formula  symmetry  case  functional  remark  result  measured
Sn4AsTe2S  P2/m  neutral S-on-Te antisite (site 1 of 2), 32-atom cell  r²SCAN  -  density of states within about 0.4 eV of the Fermi level 0.350 states/eV per atom  -
YGe(100) slab  Pnma, no. 62  7.9 Å thick layer  r²SCAN  -  surface energy 1.6 J/m²  -
MnNi2Al3  -  (110) slab, thickness ~8 Å, In replacing the outermost Al atoms  HSE06  -  density of states within about 0.2 eV of the Fermi level 0.298 states/eV per atom; spin polarisation near the Fermi level -13.30 %; largest spin moment on one atom 3.738 μB  -
BaFe2Se4  I4/m, no. 87  -  r²SCAN  not the ground state; doubtful  volume 23 Å³ per atom  -
ScNi3PtAu  R3m, no. 160  -  PBEsol  -  formation energy -0.5 eV per atom  -
SrRuCoAs2  I-4m2, no. 119  K incorporated on the Sr sublattice (K(Sr)), 1 of 5 replaced  r²SCAN  -  lattice constant a 3.955 Å; lattice constant c 12.32 Å; mean distance from the doped site to its 16 nearest neighbours 3.496 Å; change in volume per atom 1.051 %  -
LaTiO3  C2/m  (001) surface, 5.8 Å film  PBEsol  -  calculated band gap 0.4 eV  bulk LaTiO3 (phase not stated): band gap 0.2 eV (antiferromagnetic insulating state, below 125 K)
orthorhombic zinc silicon nitride  -  Fe incorporated on the Si sublattice (Fe(Si)), 1 of 8 replaced  r²SCAN  -  substitution energy 4.8 eV  -
CsReF6  R-3, no. 148  -  SevenNet-l3i5+D3(BJ) (machine-learned potential)  -  volume 18 Å³ per atom  volume 18.11 Å³/atom (diffraction)
VCuZn6  P4/mmm, no. 123  -  HSE06  -  density of states within about 0.4 eV of the Fermi level 0.296 states/eV per atom  -
Sr2CaMoN4  Pmn21  neutral Ca vacancy, 32-atom cell, from the pure elements  SevenNet-l3i5 (machine-learned potential)  -  formation energy 3.0 eV  -
TiMnS4  P2/m  -  rVV10  -  density of states within about 0.2 eV of the Fermi level 0.198 states/eV per atom; spin polarisation near the Fermi level -35.50 %; shear modulus (Hill average) 16.72 GPa; Young's modulus (Hill average) 43.63 GPa; largest spin moment on one atom 2.718 μB; Poisson's ratio (Hill average) 0.304  -
D03 triiron silicide  -  -  vdW-DF2  -  density of states within about 0.4 eV of the Fermi level 0.968 states/eV per atom; spin polarisation near the Fermi level 34.66 %; largest spin moment on one atom 2.341 μB  ordered moment 2.15 μB (Cu2MnAl type, for Fe, Fe II site)
Cs2MoOCl5  I4mm  -  HSE06  -  largest spin moment on one atom 0.485 μB  -
Ca2RuNiGe2  P-4m2, no. 115  Ir incorporated on the Ru sublattice (Ir(Ru)), 1 of 4 replaced  r2SCAN+rVV10  doubtful: it includes the strain energy of another functional's geometry  substitution energy -0.3 eV  -
Cs2ZnF5  P4/mmm  neutral H interstitial, 32-atom cell, from the pure elements  PBEsol  -  formation energy -3.2 eV  -
Cu5In(10-10) slab  P-62m, no. 189  15.9 Å thick layer  LDA  doubtful: it includes the strain energy of another functional's geometry  surface energy 2.2 J/m²  -
CdZnS2  Pmn21  (110) surface, 6.8 Å film  PBEsol  -  electron affinity 4.1 eV  -
Zn7S4Se3  Cm  neutral S vacancy (site 4 of 4), 28-atom cell  HSE06  -  mean outward shift of the defect site's first shell of neighbours -0.177 Å; largest shift of a host atom 0.661 Å  -
gadolinium(III) telluride (Gd2Te3)  Pnma, no. 62  -  r²SCAN  -  formation energy -1.6 eV per atom  -
Be2Zr  P6/mmm  (10-11) surface, 9.2 Å film  HSE06  -  density of states within about 0.2 eV of the Fermi level 0.432 states/eV per atom  -
BaSrLaTaO6  Cm, no. 8  -  PBEsol  -  formation energy -3.2 eV per atom  -
Hf5AlSn2  C2/c, no. 15  Sc incorporated on the Hf sublattice (Sc(Hf)) (15-fold site), 1 of 20 replaced  r²SCAN  -  substitution energy -0.1 eV  -
K2MgCoH6  P-3, no. 147  neutral K interstitial (K(i)), 30-atom simulation cell, with respect to the elemental phases  BLYP  doubtful: it includes the strain energy of another functional's geometry  formation energy 2.0 eV  -
CsCl-type RhIn  Pm-3m  Pb substituting for In, 1 in 16  r²SCAN  -  lattice constant a 3.212 Å; mean distance from the doped site to its 8 nearest neighbours 2.782 Å; change in volume per atom 0.741 %  -
SrCuBiS3(010) slab  P21/m, no. 11  7.9 Å thick layer  HSE06  -  electron affinity 2.9 eV  -
Mg2CdZnO4  P4/mmm  -  r²SCAN  -  lattice constant a 4.392 Å; lattice constant c 8.754 Å  -
MgScNiCu(110) slab  F-43m, no. 216  6.6 Å thick layer  LDA  doubtful: it includes the strain energy of another functional's geometry  surface energy 1.7 J/m²  -
Mn6Ge2P  P-62m  (10-10) surface, 10.9 Å film  r²SCAN  -  surface energy 1.7 J/m²  -
orthorhombic perovskite calcium zirconate  -  -  HSE06  -  formation energy -3.4 eV per atom  formation enthalpy -1767 kJ/mol, or -3.662 eV/atom (298 K, Kubaschewski's thermochemical tables)
Ir2Rh3(010) slab  P21/m, no. 11  7.6 Å thick layer  r²SCAN  -  mean distance to the nearest neighbour 2.614 Å; distance between the film's outermost nuclei 5.650 Å; shortest distance between two atoms 2.588 Å  -
beta-iron disilicide  -  Co incorporated on the Fe sublattice (Co(Fe)) (site 2 of 2), 1 of 8 replaced  HSE06  doubtful: the run may have ended in a false, metastable or unconverged electronic or spin state  calculated widest gap near the Fermi level 0.289 eV; calculated gap between filled and empty levels 0.201 eV; largest spin moment on one atom 0.647 μB  undoped FeSi2 (β, Cmce): band gap 0.85 eV (direct)